monoclinic CuCrO<sub>2</sub> (C2/m), ε<sub>biax</sub> = -1% in the (001) plane | PW91 | max. atomic spin moment m<sub>s</sub>: 2.658 μ_B [measured: CuCrO2 (R-3m): ordered moment = 2.8 μB (for Cr, give or take 0.2, the largest moment of an elliptical helix, at 5 K, by neutron diffraction, on a single crystal)]
hexagonal MnS (P6<sub>3</sub>/mmc) | LDA | max. atomic spin moment m<sub>s</sub>: 4.235 μ_B [measured: MnS (Fm-3m): ordered moment = 4.54 μB (powder, for Mn, 4.2 K, neutron diffraction)]
monoclinic Cu<sub>3</sub>Mn<sub>2</sub>VO<sub>6</sub> (Cm) | r2SCAN | max. atomic spin moment m<sub>s</sub>: 3.850 μ_B
monoclinic CoTa<sub>2</sub>O<sub>6</sub> (C2/m), ε<sub>biax</sub> = -2.4% in the (001) plane | PBEsol | max. atomic spin moment m<sub>s</sub>: 2.590 μ_B | strain-induced change in total energy: 11.29 meV atom⁻¹ | average in-plane normal stress (+ tensile, − compressive): -5.937 GPa
orthorhombic Mg<sub>3</sub>FeF<sub>8</sub> (Cmmm), [010]–[100] shear strain: +3.6% | PBEsol+U | max. atomic spin moment m<sub>s</sub>: 3.811 μ_B
rhombohedral Mn<sub>6</sub>IrGe<sub>4</sub> (R-3m) | PBE | max. atomic spin moment m<sub>s</sub>: 2.490 μ_B
LaCeBr6 (P-6), +1.5% uniaxial strain along [0001] | PBE | max. atomic spin moment m<sub>s</sub>: 0.994 μ_B | axial stress under uniaxial loading (tensile positive): 0.335 GPa
LuTlNi6O8 (Pm-3) | r2SCAN | max. atomic spin moment m<sub>s</sub>: 1.050 μ_B
monoclinic Au<sub>2</sub>Hf<sub>2</sub>MnF<sub>14</sub> (C2/m) | PBE+U | max. atomic spin moment m<sub>s</sub>: 4.690 μ_B
monoclinic K<sub>2</sub>Mn<sub>2</sub>O<sub>3</sub>F<sub>2</sub> (C2/m) | PBE+U | max. atomic spin moment m<sub>s</sub>: 3.980 μ_B
orthorhombic MnB<sub>12</sub>C<sub>2</sub> (Imma) | PBE | max. atomic spin moment m<sub>s</sub>: 4.170 μ_B
orthorhombic NbZrTi<sub>2</sub>O<sub>8</sub> (Imm2) | PBE | max. atomic spin moment m<sub>s</sub>: 0.273 μ_B